First-principles data

| formula | space group | theory | result | lab value |
|---|---|---|---|---|
| HoIn | Pm-3m, #221 | r2SCAN | cell volume per atom 25.8 Å^3/atom | volume = 26.88 Å³/atom (diffraction) |
| LiMnO4V | Cmcm, #63 | PBE | calculated bandgap 1.29 eV | - |
| CuNiO2 | C2/m | HSE06 | net spin moment 0.00 Bohr magnetons per atom | - |
| Li2S4SiSr | I-42m, #121 | HSEsol | net spin moment 0.00 Bohr magnetons per atom | - |
| AgLaO2 | R-3m, #166 | HSE06 | calculated bandgap 4.22 eV | - |
| H7RhSr | C2, #5 | LDA | E_form -0.47 eV/atom | - |
| NiS3Se2Ta2 | Cmc21, #36 | r2SCAN+rVV10 | cell volume per atom 20.8 Å^3/atom | - |
| Er3Pd4Sn4 | Immm, #71 | PBE | E_form -0.79 eV/atom | - |
| Rb2Se5SnY2 | P21/m, #11 | r2SCAN+rVV10 | ρ 4.38 g/cm^3; signed distance to the hull of all other phases (positive above) 46 meV/atom; cohesive energy 4.42 eV/atom | - |
| CuGeLi | P-4m2, #115 | r2SCAN | net spin moment 0.00 Bohr magnetons per atom | - |
| perovskite O3TiY | Pnma, #62 | r2SCAN fit to orders | magnon bandwidth from energy mapping 185 meV; θ_CW (fit to energies of magnetic configurations) 187 K; magnon stiffness by total-energy mapping analysis 240 meV Å² | Curie-Weiss temperature = 33 K (magnetic susceptibility) |
| BaAl2SiTe6 | P1 | HSE06 | calculated E_g^dir 2.38 eV | - |
| BO3V | C2/m, #12 | PBE | cell volume per atom 8.0 Å^3/atom | BO3V (R-3c): volume = 8.64 Å³/atom (diffraction) |
| CrNaO4Ti | P21/m, #11 | r2SCAN+U | ρ 3.68 g/cm^3; signed distance to the hull of all other phases (positive above) 18 meV/atom | - |
| WSeBr3 | C2/m | r2SCAN+rVV10 | net spin moment 0.00 Bohr magnetons per atom | - |
| F6GaY | P-31c, #163 | PBE | net spin moment 0.00 Bohr magnetons per atom | - |